1. HgNa4P2 in R-3m: PBEsol (remark: doubtful) relative permittivity ε_r (electronic contribution, averaged over directions) 6.082, n_∞ (orientational average) 2.466
2. InSc2YN4 in I-4m2: r²SCAN (remark: doubtful) relative permittivity ε_r (electronic contribution, averaged over directions) 8.916, n_∞ (orientational average) 2.986
3. AlAs (aluminum arsenide): PBE relative permittivity ε_r (electronic contribution, averaged over directions) 9.538, n_∞ (orientational average) 3.088, linear birefringence (e-ray index minus o-ray index) 0.000 [experiment: electronic permittivity 8.16 (zincblende), refractive index 3.2 (sphalerite, at 540 nm)]
4. Rb2FBr in P4/mbm: r²SCAN+D3(BJ)-ATM relative permittivity ε_r (electronic contribution, averaged over directions) 2.291
5. ordered Cd0.5Zn0.5S in P-4m2: PBEsol (remark: doubtful: the k-mesh, or the interpolation on it, may be too coarse) relative permittivity ε_r (electronic contribution, averaged over directions) 6.326
6. rock-salt SrS in Fm-3m: PBE relative permittivity ε_r (electronic contribution, averaged over directions) 4.651, n_∞ (orientational average) 2.156, linear birefringence (e-ray index minus o-ray index) 0.000 [experiment: electronic permittivity 4.4 (rock-salt), refractive index 2.107 (at 589 nm, tabulated sodium D-line value)]
7. Sb2S3 in C2/m, +3% biaxial strain in the (001) plane, other dimensions held: PBE+D3(BJ) (remark: doubtful) relative permittivity ε_r (electronic contribution, averaged over directions) 12.07, n_∞ (orientational average) 3.475 [experiment: unstrained Sb2S3 (Pnma): electronic permittivity 7.2 (in the basal plane, 320 K, infrared reflectance); unstrained Sb2S3 (amorphous): refractive index 3.148 (at 633 nm, ellipsometry)]
8. ZrO2 (zirconium dioxide) in Ccce, on the lattice of TiO2: PBEsol relative permittivity ε_r (electronic contribution, averaged over directions) 5.648, n_∞ (orientational average) 2.377 [experiment: unstrained ZrO2 (phase not stated): electronic permittivity 4.8 (refractive index squared), refractive index 2.2 (at 633 nm)]